Simulation summary

| crystal | space group | method | cell volume per atom [Å³/atom] | measured |
|---|---|---|---|---|
| rhombohedral caesium germanium iodide | R3m | r2SCAN | 44.6 | volume = 42.79 Å³/atom (293 K, diffraction) |
| monoclinic Ga2InAs3 | Cm | SevenNet-l3i5 (machine-learned potential) | 25.7 | - |
| trigonal Sn2TiHfO8 | P3m1 | PBE | 28.5 | - |
| monoclinic Si2GeO6 | C2 | rigid-ion Morse (force field) | 13.7 | - |
| ScZrCo2In | Cmmm | LDA | 15.8 | - |
| RuRh | C2/m | PBEsol | 13.4 | - |
| TiNiSi4 | R-3m | SevenNet-l3i5 (machine-learned potential) | 15.0 | - |
| tetragonal NbTiC2 | P4/mmm | r2SCAN | 10.7 | - |
| rhombohedral GaAl2InO6 | R3 | LDA | 9.5 | - |
| monoclinic Zn3SnO4 | Cm | r2SCAN | 13.3 | - |
| monoclinic AlGa2ScN4 | P2/m | PBE | 9.9 | - |
| orthorhombic Sn3GeO8 | Cmmm | LDA | 11.0 | - |